{"compound": "VO₂(B)", "space_group": "C2/m, #12", "method": "r²SCAN+U", "largest atom-resolved magnetic moment [μB]": 1.05, "net magnetization [T]": 0.34, "abs((N_↑ − N_↓)/(N_↑ + N_↓)) at EF [%]": 100, "energy gain of the FM state over the most stable alternative spin configuration [meV per magnetic atom]": 7}
{"compound": "MoPO₄·H₂O", "space_group": "C2/c, #15", "method": "r²SCAN", "largest atom-resolved magnetic moment [μB]": 1.66, "net magnetization [T]": 0.00, "energy gain of the FM state over the most stable alternative spin configuration [meV per magnetic atom]": -5}
{"compound": "Cr₂WN₃ (chromium tungsten nitride)", "space_group": "P6₃/mmc, #194", "method": "r²SCAN", "largest atom-resolved magnetic moment [μB]": 2.36, "net magnetization [T]": 0.00, "abs((N_↑ − N_↓)/(N_↑ + N_↓)) at EF [%]": 0.00, "energy gain of the FM state over the most stable alternative spin configuration [meV per magnetic atom]": -137}
{"compound": "CdCoS₂ (cadmium cobalt sulfide)", "space_group": "R3m, #160", "method": "HSE06", "largest atom-resolved magnetic moment [μB]": 2.56, "net magnetization [T]": 0.00, "energy gain of the FM state over the most stable alternative spin configuration [meV per magnetic atom]": -39}
{"compound": "FePt₆Cu intermetallic", "space_group": "Fm-3m, #225", "method": "r²SCAN", "largest atom-resolved magnetic moment [μB]": 3.54, "net magnetization [T]": 0.45, "abs((N_↑ − N_↓)/(N_↑ + N_↓)) at EF [%]": 14, "energy gain of the FM state over the most stable alternative spin configuration [meV per magnetic atom]": 17, "expt.": "FePt6Cu (alloy, Pm-3m): saturation moment per atom = 0.5125 μB (5 K, SQUID magnetization at 5 T)"}
{"compound": "CuHfSnO₅ (copper hafnium tin oxide)", "space_group": "P2₁2₁2₁, #19", "method": "r²SCAN+rVV10", "largest atom-resolved magnetic moment [μB]": 0.63, "net magnetization [T]": 0.00, "energy gain of the FM state over the most stable alternative spin configuration [meV per magnetic atom]": -38}
{"compound": "Cu3InO6", "space_group": "Ia-3", "method": "r²SCAN", "remark": "the magnetic order is undecided", "largest atom-resolved magnetic moment [μB]": 0.04, "net magnetization [T]": 0.03, "abs((N_↑ − N_↓)/(N_↑ + N_↓)) at EF [%]": 47, "energy gain of the FM state over the most stable alternative spin configuration [meV per magnetic atom]": 0.6}
{"compound": "MoMn₃As₃ (molybdenum manganese arsenide)", "space_group": "Cm, #8", "method": "r²SCAN+rVV10", "largest atom-resolved magnetic moment [μB]": 3.87, "net magnetization [T]": 0.73, "abs((N_↑ − N_↓)/(N_↑ + N_↓)) at EF [%]": 2, "energy gain of the FM state over the most stable alternative spin configuration [meV per magnetic atom]": -26}
{"compound": "Zr₂Nb₃Fe₇ intermetallic", "space_group": "P-3m1, #164", "method": "r²SCAN", "remark": "the magnetic order is undecided", "largest atom-resolved magnetic moment [μB]": 2.70, "net magnetization [T]": 0.18, "abs((N_↑ − N_↓)/(N_↑ + N_↓)) at EF [%]": 2, "energy gain of the FM state over the most stable alternative spin configuration [meV per magnetic atom]": -44.3}
{"compound": "Fe₂GaCrO₆ (iron gallium chromium oxide)", "space_group": "Cm, #8", "method": "r²SCAN", "largest atom-resolved magnetic moment [μB]": 3.84, "net magnetization [T]": 0.33, "energy gain of the FM state over the most stable alternative spin configuration [meV per magnetic atom]": -214}
{"compound": "Y6Fe3Ni", "space_group": "P-6m2", "method": "r²SCAN", "remark": "the magnetic order is undecided", "largest atom-resolved magnetic moment [μB]": 2.46, "net magnetization [T]": 0.07, "abs((N_↑ − N_↓)/(N_↑ + N_↓)) at EF [%]": 45, "energy gain of the FM state over the most stable alternative spin configuration [meV per magnetic atom]": -4}
{"compound": "Cs₂SrFeI₅F", "space_group": "Cm, #8", "method": "r²SCAN+U", "largest atom-resolved magnetic moment [μB]": 3.31, "net magnetization [T]": 0.00, "energy gain of the FM state over the most stable alternative spin configuration [meV per magnetic atom]": -1}
{"compound": "TaCr₂Al intermetallic", "space_group": "Fm-3m, #225", "method": "r²SCAN", "largest atom-resolved magnetic moment [μB]": 2.22, "net magnetization [T]": 0.80, "abs((N_↑ − N_↓)/(N_↑ + N_↓)) at EF [%]": 92, "energy gain of the FM state over the most stable alternative spin configuration [meV per magnetic atom]": 145.7}
{"compound": "Fe6GaGe", "space_group": "Fm-3m", "method": "r²SCAN", "largest atom-resolved magnetic moment [μB]": 2.65, "net magnetization [T]": 1.79, "abs((N_↑ − N_↓)/(N_↑ + N_↓)) at EF [%]": 8, "energy gain of the FM state over the most stable alternative spin configuration [meV per magnetic atom]": 158}
{"compound": "Fe6GeSi", "space_group": "P4/mmm", "method": "r²SCAN", "largest atom-resolved magnetic moment [μB]": 2.74, "net magnetization [T]": 1.78, "abs((N_↑ − N_↓)/(N_↑ + N_↓)) at EF [%]": 49, "energy gain of the FM state over the most stable alternative spin configuration [meV per magnetic atom]": 98}
{"compound": "Sc₃V₃CH", "space_group": "Cm, #8", "method": "r²SCAN", "remark": "the magnetic order is undecided", "largest atom-resolved magnetic moment [μB]": 1.93, "net magnetization [T]": 0.10, "abs((N_↑ − N_↓)/(N_↑ + N_↓)) at EF [%]": 45}
{"compound": "Na₄Fe₃AlO₈ (sodium iron aluminum oxide)", "space_group": "P1, #1", "method": "r²SCAN+U", "largest atom-resolved magnetic moment [μB]": 3.75, "net magnetization [T]": 0.00, "energy gain of the FM state over the most stable alternative spin configuration [meV per magnetic atom]": -191}
{"compound": "LaTiBi", "space_group": "P4/nmm", "method": "r²SCAN", "largest atom-resolved magnetic moment [μB]": 1.07, "net magnetization [T]": 0.25, "abs((N_↑ − N_↓)/(N_↑ + N_↓)) at EF [%]": 57, "energy gain of the FM state over the most stable alternative spin configuration [meV per magnetic atom]": 33}
{"compound": "MnGaSi (manganese gallium silicide)", "space_group": "P4mm, #99", "method": "r²SCAN", "largest atom-resolved magnetic moment [μB]": 2.38, "net magnetization [T]": 0.61, "abs((N_↑ − N_↓)/(N_↑ + N_↓)) at EF [%]": 32, "energy gain of the FM state over the most stable alternative spin configuration [meV per magnetic atom]": 19}
{"compound": "Co4CuC4", "space_group": "P-3m1", "method": "r²SCAN", "remark": "the magnetic order is undecided", "largest atom-resolved magnetic moment [μB]": 1.94, "net magnetization [T]": 0.83, "abs((N_↑ − N_↓)/(N_↑ + N_↓)) at EF [%]": 42, "energy gain of the FM state over the most stable alternative spin configuration [meV per magnetic atom]": 0.0}
{"compound": "Ag₃Mn(NO₃)F₆", "space_group": "P1, #1", "method": "r²SCAN", "remark": "the magnetic order is undecided", "largest atom-resolved magnetic moment [μB]": 2.43, "net magnetization [T]": 0.20, "energy gain of the FM state over the most stable alternative spin configuration [meV per magnetic atom]": 0.0}
{"compound": "LiMn₂Ti₂VO₈", "space_group": "P4₃2₁2, #96", "method": "r²SCAN+U", "remark": "the magnetic order is undecided", "largest atom-resolved magnetic moment [μB]": 4.03, "net magnetization [T]": 0.23, "energy gain of the FM state over the most stable alternative spin configuration [meV per magnetic atom]": -21}
{"compound": "Mn₃RuGaSb₅ (manganese ruthenium gallium antimonide)", "space_group": "Cmmm, #65", "method": "r²SCAN+rVV10", "largest atom-resolved magnetic moment [μB]": 3.72, "net magnetization [T]": 0.52, "abs((N_↑ − N_↓)/(N_↑ + N_↓)) at EF [%]": 24, "energy gain of the FM state over the most stable alternative spin configuration [meV per magnetic atom]": 30}
{"compound": "Ti₄MnN₂ (titanium manganese nitride)", "space_group": "Cmcm, #63", "method": "r²SCAN", "largest atom-resolved magnetic moment [μB]": 2.10, "net magnetization [T]": 0.00, "abs((N_↑ − N_↓)/(N_↑ + N_↓)) at EF [%]": 0.00, "energy gain of the FM state over the most stable alternative spin configuration [meV per magnetic atom]": -78}
{"compound": "La2Be2GaGe", "space_group": "P63mc", "method": "r²SCAN", "largest atom-resolved magnetic moment [μB]": 0.16, "net magnetization [T]": 0.11, "abs((N_↑ − N_↓)/(N_↑ + N_↓)) at EF [%]": 34}
{"compound": "FeNi₂Au intermetallic", "space_group": "Pmc2₁, #26", "method": "r²SCAN", "remark": "the magnetic order is undecided", "largest atom-resolved magnetic moment [μB]": 3.13, "net magnetization [T]": 1.01, "abs((N_↑ − N_↓)/(N_↑ + N_↓)) at EF [%]": 36, "energy gain of the FM state over the most stable alternative spin configuration [meV per magnetic atom]": 0.0}
{"compound": "LiFeAl₃As₄ (lithium iron aluminum arsenide)", "space_group": "R3m, #160", "method": "r²SCAN", "largest atom-resolved magnetic moment [μB]": 3.16, "net magnetization [T]": 0.00, "energy gain of the FM state over the most stable alternative spin configuration [meV per magnetic atom]": -145}
{"compound": "Co4Ni8Zn3Ga", "space_group": "Pm-3m", "method": "r²SCAN", "largest atom-resolved magnetic moment [μB]": 2.04, "net magnetization [T]": 0.69, "abs((N_↑ − N_↓)/(N_↑ + N_↓)) at EF [%]": 21, "energy gain of the FM state over the most stable alternative spin configuration [meV per magnetic atom]": 8}
{"compound": "Cm₂ZrO₅", "space_group": "C2/c, #15", "method": "r²SCAN", "largest atom-resolved magnetic moment [μB]": 6.28, "net magnetization [T]": 0.00, "energy gain of the FM state over the most stable alternative spin configuration [meV per magnetic atom]": -14}
{"compound": "BaMn₃Se₄ (barium manganese selenide)", "space_group": "Cmc2₁, #36", "method": "r²SCAN", "largest atom-resolved magnetic moment [μB]": 4.30, "net magnetization [T]": 0.00, "energy gain of the FM state over the most stable alternative spin configuration [meV per magnetic atom]": -109}
{"compound": "LiScCrAs₂ (lithium scandium chromium arsenide)", "space_group": "Pnma, #62", "method": "r²SCAN+rVV10", "largest atom-resolved magnetic moment [μB]": 3.26, "net magnetization [T]": 0.00, "energy gain of the FM state over the most stable alternative spin configuration [meV per magnetic atom]": -101.7}
{"compound": "Ca₂CoAlO₅ (calcium cobalt aluminum oxide)", "space_group": "P2₁/c, #14", "method": "r²SCAN+U", "largest atom-resolved magnetic moment [μB]": 2.88, "net magnetization [T]": 0.00, "energy gain of the FM state over the most stable alternative spin configuration [meV per magnetic atom]": -3}